Simulation summary

TlGaSe2 (space group I222) was studied in PET-OMat-S (machine-learned potential), where its volume per atom equals 27.6 Å³ per atom. Measurements on TlGaSe2 (I4/mcm) find a volume of 26.01 Å³/atom (diffraction).
Within PET-OMat-S (machine-learned potential), SnSi5C6 (space group P3m1) (under uniaxial strain of +1% in the [0001] direction) is found to have a volume per atom of 11.5 Å³ per atom.
Within PBE+D3(BJ), ordered InSe0.5S0.5 (space group P-6m2) ((0001) in-plane biaxial strain of -0.8%) is found to have a volume per atom of 27.4 Å³ per atom.
RhAl7 (space group Pmmm) was studied in DFT (PBEsol), where its volume per atom equals 15.2 Å³ per atom.
InGa4AlP6 (space group P3m1) was studied in DFT (PBE), where its volume per atom equals 21.7 Å³ per atom.
BaCl2 (space group P-62m) was studied in CHGNet 0.3.0 (machine-learned potential), where its volume per atom equals 30.4 Å³ per atom. In experiments on BaCl2 (Fm-3m), the volume is 32.95 Å³/atom (diffraction).
Within PBE+U, Cs4K2Mn2O7 (space group P21/c) is found to have a volume per atom of 22.6 Å³ per atom.
RhAl (space group P3m1) was studied in DFT (PBE), where its volume per atom equals 14.7 Å³ per atom.
Within PET-OMAD-S (machine-learned potential), InB4P5 (space group Cm) is found to have a volume per atom of 13.6 Å³ per atom.
Ba2TiSnO6 (space group P4/mmm) ((100) in-plane biaxial strain of +0.8%) was studied in DFT (PBEsol), where its volume per atom equals 13.5 Å³ per atom.
MnFe3 (space group P4/mmm) was studied in DFT (PBE), where its volume per atom equals 11.2 Å³ per atom.
CdO (space group Fm-3m) was studied in r2SCAN meta-GGA, where its volume per atom equals 13.2 Å³ per atom. When CdO (Fm-3m) is measured, the volume is 12.95 Å³/atom (diffraction).
Within PET-OMat-S (machine-learned potential), Mg2Cd2Se3Te (space group Cm) (+2.4% biaxial strain in the (001) plane) is found to have a volume per atom of 30.6 Å³ per atom.
Within PBE+U, Li3AgCr2O6 (space group C2/m) is found to have a volume per atom of 9.9 Å³ per atom.
BaSnS2 (space group P21/c) was studied in DFT (PBEsol), where its volume per atom equals 28.1 Å³ per atom. In the lab, BaSnS2 (P21/c) shows a volume of 28.57 Å³/atom (diffraction).
VMo3N4 (space group P-3m1) ((0001) in-plane biaxial strain of +1%) was studied in PET-OMat-S (machine-learned potential), where its volume per atom equals 9.9 Å³ per atom.